Simulation summary

DFT (PBEsol) run on elpasolite K₂LiAlH₆ finished: V/N = 11 Å3/atom
DFT (r2SCAN) run on TiNbCo2Si4 (P-4m2) finished: V/N = 13 Å3/atom
DFT (PBEsol) run on tetragonal PrSeCl (P4/nmm) finished: V/N = 23 Å3/atom
DFT (PBEsol) run on tetragonal FeGa₄Al (I4/mcm), [110] axis strained uniaxially by +2% finished: V/N = 15 Å3/atom
hybrid DFT (HSE06) run on rhombohedral Ag₄Co₃IrTe₈ (R-3m), (0001)-plane biaxial strain: -2% finished: V/N = 25 Å3/atom
hybrid DFT (HSE06) run on A15 V₃Pd, [111] axis strained uniaxially by +1.5% finished: V/N = 14 Å3/atom; vs experimental value: unstrained V3Pd (Pm-3n): volume 13.96 Å³/atom (diffraction)
DFT (PBEsol) run on InGaS3 (P61) finished: V/N = 23 Å3/atom
DFT (r2SCAN) run on PbHg3S2Se2 (Pmm2), Amm2 order finished: V/N = 30 Å3/atom
MACE-MPA-0 (machine-learned potential) run on rhombohedral LuNi₄Ga₂Al (R-3m), (10-10)-plane biaxial strain: -0.5% finished: V/N = 14 Å3/atom
DFT (r2SCAN) run on orthorhombic ZrTa₄Mo (Amm2) finished: V/N = 18 Å3/atom
r²SCAN+D3(BJ) run on cubic SiH₄ (I-43m) (remark: doubtful: two programs disagree under rVV10) finished: V/N = 13 Å3/atom
BLYP run on Ru3GaC (Pm-3m) finished: V/N = 14 Å3/atom
DFT (r2SCAN) run on rhombohedral SrLa₂SnO₆ (R3), R3 ordered phase, 71% dissimilar pairs (remark: doubtful: a label or description may not fit the structure that was computed) finished: V/N = 16 Å3/atom
GFN1-xTB (tight binding) run on tetragonal AlB₄N₅ (I-4) finished: V/N = 7 Å3/atom
hybrid DFT (HSE06) run on HfZr3Sb2P2 (P3m1), -0.5% biaxial strain in the (10-10) plane finished: V/N = 21 Å3/atom
r²SCAN+SOC run on Pd2Cd (C2/m) finished: V/N = 16 Å3/atom